First-principles data

Pt<sub>5</sub>Ti [Cmmm] by SevenNet-l3i5 (machine-learned potential) => ΔE<sub>f</sub> -0.7 eV/atom
YTi2Ge2 [I4/mmm] by GGA-PBEsol (remark: without LO-TO splitting) => ω<sub>max</sub>(Γ) 296 cm^-1
Zn<sub>3</sub>Ba [P4/mmm] by MS-PBEl => density of states within about 0.2 eV of the Fermi energy 0.597 states/eV per atom
Au<sub>5</sub>PtCr<sub>2</sub> [I4/mmm] by HSE => ΔE<sub>f</sub> -0.2 eV/atom
CoBr3 [C2/m], on the lattice of IrBr3 by r²SCAN+rVV10 (remark: without LO-TO splitting) => ω<sub>max</sub>(Γ) 289 cm^-1
BiNi<sub>6</sub>V [P4/mmm] by GGA-PBEsol => minimum optical phonon frequency ω<sub>min</sub> at the Γ point (imaginary modes negative) 60.74 cm^-1
LiBaSeH [P4/nmm] by HSE => electron band mass 0.40 mₑ
AuMgCsSe<sub>2</sub> [Cmme] by MACE-MPA-0 (machine-learned potential) => atomic volume 32 Å³/atom
ZrSi<sub>2</sub>O<sub>6</sub> [P-31m] by r²SCAN => atomic volume 9 Å³/atom
chalcopyrite GaAgS<sub>2</sub>, under biaxial strain of -3% in the (110) plane by HSE => calculated band-gap energy 2.3 eV [lab value: unstrained GaAgS2 (I-42d): band gap = 2.56 eV]
MoV<sub>2</sub>TaO<sub>6</sub> [R3], at 7.5 GPa by r²SCAN (remark: doubtful) => minimum optical phonon frequency ω<sub>min</sub> at the Γ point (imaginary modes negative) 145.2 cm^-1
Na2AgF3 [Immm] by r²SCAN+SOC => ΔE<sub>f</sub> -2.3 eV/atom
LaScSe2 [P4/mmm] by GGA-PBEsol => ΔE<sub>f</sub> -1.7 eV/atom
Ta<sub>2</sub>YScO<sub>8</sub> [P2] by HSE => compression modulus 160 GPa
ZrSi<sub>3</sub>CGe<sub>3</sub> [R3m] by GGA-PBEsol (remark: without LO-TO splitting) => ω<sub>max</sub>(Γ) 694 cm^-1
InAgCd<sub>2</sub>S<sub>4</sub> [Cm] by GGA-PBEsol => VRH shear modulus G 16.31 GPa, polycrystalline Young's modulus (Hill) 44.83 GPa, Poisson's ratio (Hill) 0.374, polycrystalline longitudinal sound velocity 4.070 km/s, polycrystalline transverse sound velocity 1.823 km/s, Debye temperature from elastic wave velocities 211.2 K
ZnAu [P-6m2], at the lattice parameters of AuAl by r²SCAN+rVV10 => density of states within about 0.2 eV of the Fermi energy 0.375 states/eV per atom
Sn2HfSiO6 [R3] by rVV10 => reciprocal of the direction-averaged inverse hole effective mass 0.516 mₑ, VRH shear modulus G 27.89 GPa, polycrystalline Young's modulus (Hill) 69.67 GPa, single-crystal elastic constant C11 181.8 GPa, single-crystal elastic constant C12 68.04 GPa
CrB-type ScSi [Cmcm] by AM05 => atomic volume 18 Å³/atom
Mo<sub>2</sub>W [Fd-3m] by r²SCAN+rVV10 => atomic volume 16 Å³/atom
rock-salt SnSe [Fm-3m], +2.4% [110] uniaxial strain by PET-OMAD-S (machine-learned potential) => atomic volume 26 Å³/atom [lab value: unstrained SnSe (Fm-3m): volume = 27.27 Å³/atom (diffraction)]
ZnCd<sub>2</sub>Mg<sub>3</sub>Te<sub>6</sub> [P3m1] by r²SCAN+D3(BJ)-ATM => electron band mass 0.16 mₑ
RhKF<sub>6</sub> [R-3], at 15 GPa by HSE => magnetization M 0.2 μ_B/atom
CuPdRuNb [Pmmm] by r²SCAN => density 10.59 g/cm3, ⟨d<sub>NN</sub>⟩ 2.610 Å, length of lattice vector a 3.581 Å, lattice parameter b 3.799 Å, c-axis lattice parameter 4.195 Å, average distance from the Pd site to its 12 nearest neighbors 2.732 Å
AuSr [R-3m] by PET-MAD-S 1.6 (machine-learned potential) => minimum optical phonon frequency ω<sub>min</sub> at the Γ point (imaginary modes negative) 43.66 cm^-1
Ag<sub>2</sub>SrBaS<sub>2</sub>Se [Cm] by HSE (remark: doubtful: it includes the strain energy of another functional's geometry) => ΔE<sub>mix</sub> vs. C2/m Ba<sub>2</sub>Ag<sub>2</sub>S<sub>2</sub>Se and C2/m Sr<sub>2</sub>Ag<sub>2</sub>S<sub>2</sub>Se 4.482 meV atom⁻¹
delafossite CuAlO2 [R-3m], +2% biaxial strain in the (10-10) plane by r²SCAN+rVV10 => atomic volume 10 Å³/atom [lab value: unstrained CuAlO2 (R-3m): volume = 10.04 Å³/atom (diffraction)]
InLu<sub>3</sub>S<sub>6</sub> [R3] by r²SCAN+D3(BJ) => calculated band-gap energy 2.2 eV
AgCs<sub>3</sub>Te [P6<sub>3</sub>/m], -1% [0001] uniaxial strain by DFT-LDA (remark: doubtful) => density of states within about 0.2 eV of the Fermi energy 0.348 states/eV per atom
Al<sub>2</sub>MgGeO<sub>6</sub> [R3], at the lattice parameters of MgAl<sub>2</sub>SnO<sub>6</sub> by AM05 => mean high-frequency relative permittivity 3.558, long-wavelength index of refraction (isotropic average) 1.886, birefringence n<sub>∥</sub> − n<sub>⊥</sub> relative to the optic axis -0.035
FeRh5 [P2/m] by PET-OMat-S (machine-learned potential) => highest Γ-point phonon frequency of the simulation cell 260.6 cm^-1
CuO [P4<sub>2</sub>/mmc], -2.4% [001] uniaxial strain by r²SCAN => average lateral strain 1.086 %